How well do first-principles methods describe Ce5Mg41 (I4/m)?

Volume: calculated: r²SCAN 24.55 Å³/atom | expt.: 24.77 Å³/atom (diffraction)